{"formula": "AgIO3", "sg": "No. 62", "xc": "r²SCAN", "volume per atom [Å³ per atom]": 15.4, "experiment": "AgIO3 (Pca21): volume 15.94 Å³/atom (diffraction)"}
{"formula": "Li2CN2", "sg": "Fdd2", "xc": "r2SCAN+rVV10", "volume per atom [Å³ per atom]": 10.1, "experiment": "Li2CN2 (I4/mmm): volume 11.78 Å³/atom (diffraction)"}
{"formula": "MgCN2", "sg": "No. 122", "xc": "r²SCAN", "volume per atom [Å³ per atom]": 7.6}
{"formula": "Ca2UF7", "sg": "No. 71", "xc": "r²SCAN", "volume per atom [Å³ per atom]": 13.3}
{"formula": "Y4AsP2", "sg": "No. 15", "xc": "r²SCAN", "volume per atom [Å³ per atom]": 25.9}
{"formula": "Li3W2N4", "sg": "R-3m", "xc": "r²SCAN", "volume per atom [Å³ per atom]": 9.1}
{"formula": "Pd2GaSn", "sg": "No. 4", "xc": "r²SCAN", "volume per atom [Å³ per atom]": 16.7}
{"formula": "Ga2ZrI6", "sg": "No. 148", "xc": "r2SCAN+rVV10", "volume per atom [Å³ per atom]": 37.9}
{"formula": "UIrPN", "sg": "R-3m", "xc": "r²SCAN", "volume per atom [Å³ per atom]": 15.6}
{"formula": "K2Ga2O(BO3)2", "sg": "No. 150", "xc": "HSE", "volume per atom [Å³ per atom]": 14.4, "experiment": "volume 14.15 Å³/atom (diffraction)"}
{"formula": "beta-tridymite-type BeF2", "xc": "r²SCAN", "volume per atom [Å³ per atom]": 15.1, "experiment": "BeF2 (P6222): volume 12.43 Å³/atom (diffraction)"}
{"formula": "CsAcMo2O8", "sg": "No. 164", "xc": "HSE", "volume per atom [Å³ per atom]": 23.3}
{"formula": "MnCrO4", "sg": "No. 109", "xc": "r²SCAN", "volume per atom [Å³ per atom]": 9.3, "experiment": "MnCrO4 (Cmcm): volume 12.84 Å³/atom (298 K, diffraction)"}
{"formula": "Cu2BI5", "sg": "No. 1", "case": "no spin", "xc": "HSE06+D3", "volume per atom [Å³ per atom]": 28.5}
{"formula": "Fe2O2(CO3)", "sg": "No. 38", "xc": "GGA-PBE", "volume per atom [Å³ per atom]": 15.4}
{"formula": "SbAsCl3F5", "sg": "No. 11", "xc": "r2SCAN+D4", "volume per atom [Å³ per atom]": 20.2}
{"formula": "Ca3Cu2O4Br2", "sg": "No. 139", "xc": "r2SCAN+rVV10", "volume per atom [Å³ per atom]": 15.7}
{"formula": "FeAl3O6", "sg": "No. 148", "xc": "r2SCAN+U", "volume per atom [Å³ per atom]": 8.9}
{"formula": "Sc2Co3Si", "sg": "No. 166", "xc": "r²SCAN", "volume per atom [Å³ per atom]": 13.7, "experiment": "Sc2Co3Si (P63/mmc): volume 13.96 Å³/atom (diffraction)"}
{"formula": "Li7PaO6", "sg": "No. 146", "xc": "r²SCAN", "volume per atom [Å³ per atom]": 10.3}
{"formula": "CaGeN2", "sg": "No. 166", "xc": "r²SCAN", "volume per atom [Å³ per atom]": 11.2}
{"formula": "TiRePdAl", "sg": "F-43m", "xc": "r²SCAN", "volume per atom [Å³ per atom]": 14.6}
{"formula": "Li5CuS3", "sg": "No. 66", "xc": "r²SCAN", "volume per atom [Å³ per atom]": 14.9}
{"formula": "Li2NiGa2", "sg": "No. 160", "xc": "r²SCAN", "volume per atom [Å³ per atom]": 12.9}
{"formula": "NbSeCl", "sg": "No. 164", "xc": "vdW-DF-cx", "volume per atom [Å³ per atom]": 20.4}
{"formula": "ZrO2", "sg": "Pnma", "xc": "r²SCAN", "volume per atom [Å³ per atom]": 14.4, "experiment": "ZrO2 (P21/c): volume 11.88 Å³/atom (diffraction)"}
{"formula": "CoF2", "sg": "No. 225", "xc": "r2SCAN+rVV10", "volume per atom [Å³ per atom]": 10.1, "experiment": "CoF2 (P42/mnm): volume 11.69 Å³/atom (diffraction)"}
{"formula": "MnGa", "sg": "No. 51", "xc": "r²SCAN", "volume per atom [Å³ per atom]": 14.3}
{"formula": "Hf3Ni2PtSn3", "sg": "No. 44", "xc": "r²SCAN", "volume per atom [Å³ per atom]": 19.6}
{"formula": "NaNi3O4", "sg": "No. 71", "xc": "r2SCAN+U", "volume per atom [Å³ per atom]": 9.3}
{"formula": "cubic SrGeO3", "xc": "r2SCAN+rVV10", "volume per atom [Å³ per atom]": 10.9, "experiment": "SrGeO3 (C2/c): volume 15.91 Å³/atom (293 K, diffraction)"}
{"formula": "YGeTe3", "sg": "No. 148", "xc": "r2SCAN+rVV10", "volume per atom [Å³ per atom]": 33.6}